Simulation summary

Task: estimate the DFT-PBE result for the (010) surface of M-YTaO4 (C2/c) (16.6 Å film).
Answer: computed Eg 3.55 eV
Experiment gives bulk YTaO4 (C2/c) an optical gap of 5.0 eV (single crystal, absorption edge from Tauc plots of polarized transmittance).

Task: estimate the DFT-PBEsol result for ordered Zr0.5Ti0.5Si2 (F222).
Answer: near-Fermi-level density of states (DOS, window half-width ≈ 0.4 eV) 0.358 states/eV per atom

Q: What does DFT-PBEsol give for the (100) surface plane of VReSi4 (C2/m) (slab thickness = 7.7 Å) (remark: doubtful: it includes the strain energy of another functional's geometry)?
A: The specific surface energy is 2.60 J/m².

Task: estimate the DFT-PBEsol result for aluminum incorporated on the silicon sublattice (Al_Si) (next to 3 Co, 6 Ru and 2 Si) in RuCoSi (P-62m) (1 in every 9 substituted).
Answer: cell parameter a 6.735 Å, lattice parameter c 2.764 Å, mean dopant–neighbour distance over the 11 closest atoms 2.515 Å and relative change in volume per atom 0.588 %

Task: estimate the HSE06@PBE result for the (11-20) surface plane of ordered Cd0.75Zn0.25Se (P3m1) (slab thickness = 8.4 Å).
Answer: IP 6.43 eV

Q: What does PET-MAD-S 1.6+D3(BJ) (machine-learned potential) give for magnesium tantalate (MgTa2O6) (Pmn2_1)?
A: The mean atomic volume is 11.6 Å³/atom.
In experiments on MgTa2O6 (P42/mnm), the volume is 11.38 Å³/atom (diffraction).

Q: What does DFT-HSE06 give for a sheet of Sb2Te3 (R-3m) (3 layers)?
A: The electron affinity is 4.31 eV.

Q: What does DFT-PBE give for ordered Hf0.75Zr0.25N (Cmmm)?
A: The near-Fermi-level density of states (DOS, window half-width ≈ 0.4 eV) is 0.307 states/eV per atom.

Task: estimate the TPSS result for SnSb2Te4 (R-3m) (remark: doubtful: it includes the strain energy of another functional's geometry).
Answer: formation enthalpy -0.18 eV/atom
Experiment gives SnSb2Te4 (R-3m) a formation enthalpy of -140.4 kJ/mol (298 K, EMF).

Q: What does PET-OMat-S (machine-learned potential) give for the (100) surface of CoNi2 (C2/m) (18.0 Å film)?
A: The specific surface energy is 2.16 J/m².

Task: estimate the DFT-PBEsol result for Sn substituting for Al (site 1 of 3) in GaAl2P3 (C222) (1 in 8).
Answer: cell parameter a 5.500 Å, unit-cell edge length b 16.43 Å, lattice parameter c 5.507 Å, mean dopant–neighbour distance over the 4 closest atoms 2.536 Å and relative change in volume per atom 1.808 %

Task: estimate the DFT-PBEsol result for a neutral vacant rhodium site (Va_Rh) in rhodium trifluoride (RhF3) (R-3c) (supercell size: 32 atoms).
Answer: total spin moment ms of the cell 2.999 Bohr magnetons and maximum spin magnetic moment on a single atom 0.571 Bohr magnetons

Task: estimate the DFT-r2SCAN result for the (100) surface of YMn2GeC (Cmcm) (7.4 Å film).
Answer: net magnetic moment μ 0.91 μ_B/atom

Q: What does DFT-PBEsol give for Fe8CoNi7 (P2/m)?
A: The formation enthalpy is -0.04 eV/atom.

Task: estimate the DFT-PBEsol result for the (10-10) surface of hexagonal diamond Si (P63/mmc) (13.3 Å film, hydrogen-capped).
Answer: centre-to-centre vertical distance between the film's highest and lowest atoms other than hydrogen 11.00 Å and minimum pair distance r_min (H atoms omitted) 2.343 Å

Task: estimate the MACE-MPA-0 (machine-learned potential) result for a neutral vacant titanium site (Va_Ti) (site 6 of 8) in ordered TiSi0.5Ge0.5 (Pm) (vs. pure elements, 32 atoms/cell) (remark: doubtful).
Answer: formation energy 1.24 eV

Q: What does DFT-PBEsol give for a (11-20) thin film of CaAl2Si2 (~8 Å thick)?
A: The electron affinity is 3.57 eV.

Task: estimate the DFT-PBE result for a 2D sheet of Bi2ScIn3Sb2Te12 (remark: doubtful).
Answer: IP 5.18 eV

Q: What does DFT-PBE give for carbon incorporated on the nitrogen sublattice (C_N) in wurtzite boron nitride (1 in every 18 substituted)?
A: The energy of substitution is 4.24 eV.

Task: estimate the EAM (force field) result for the (110) surface plane of CuAl7 (Pmmm) (slab thickness = 9.1 Å).
Answer: specific surface energy 1.00 J/m²

Q: What does SevenNet-0+D3(BJ) (machine-learned potential) give for tellurium incorporated on the antimony sublattice (Te_Sb) (next to 4 Al) in ordered Ga0.2Al0.8Sb (Cm) (1 in every 15 substituted)?
A: The energy of substitution is -0.27 eV.

Q: What does HSE06@PBE give for the (010) surface plane of Cd3S2Se (Imm2) (slab thickness = 12.6 Å)?
A: The electron affinity is 4.31 eV.

Q: What does PBEsol+D3 give for the (11-20) surface plane of alpha-silver gallium oxide (slab thickness = 9.0 Å) (remark: doubtful: it includes the strain energy of another functional's geometry)?
A: The specific surface energy is 1.50 J/m².

Task: estimate the DFT-PBEsol result for a (101) thin film of cupric oxide (CuO) (thickness ~10 Å, S replacing the outermost O atoms).
Answer: near-Fermi-level density of states (DOS, window half-width ≈ 0.2 eV) 0.474 states/eV per atom

Q: What does DFT-PBE give for ordered In0.75Ga0.25As0.5Sb0.5 (Fmm2)?
A: The avg. distance from Ga to its 4 NNs is 2.610 Å.

Q: What does DFT-r2SCAN give for MgZnCd3In3 (P1)?
A: The near-Fermi-level density of states (DOS, window half-width ≈ 0.4 eV) is 0.335 states/eV per atom.

Q: What does DFT-PBEsol give for GaB5As6 (Pmm2)?
A: The computed largest energy gap near the Fermi level is 0.204 eV and the computed gap between the highest occupied and lowest unoccupied levels is 0.204 eV.

Task: estimate the DFT-PBEsol result for cobalt incorporated on the nickel sublattice (Co_Ni) in TiNiSi2 (P4/mmm) (1 in every 8 substituted).
Answer: near-Fermi-level density of states (DOS, window half-width ≈ 0.4 eV) 0.544 states/eV per atom

Q: What does DFT-PBEsol give for a (111) thin film of chromium (Cr) (thickness ~7 Å, Mn replacing the outermost Cr atoms) (remark: doubtful)?
A: The net magnetic moment μ is 0.38 μ_B/atom.

Task: estimate the PET-MAD-S 1.6 (machine-learned potential) result for La4N3H2F (P2/m).
Answer: mean atomic volume 17.1 Å³/atom

Task: estimate the PBE+D3(BJ) result for Ga substituting for W in WMo3S8 (P-6m2) (1 in 4).
Answer: cell parameter a 3.172 Å, lattice parameter c 24.01 Å, mean dopant–neighbour distance over the 6 closest atoms 2.429 Å and relative change in volume per atom 0.791 %

Q: What does DFT-PBEsol give for Zr6P2O (C2/m)?
A: The near-Fermi-level density of states (DOS, window half-width ≈ 0.4 eV) is 0.609 states/eV per atom.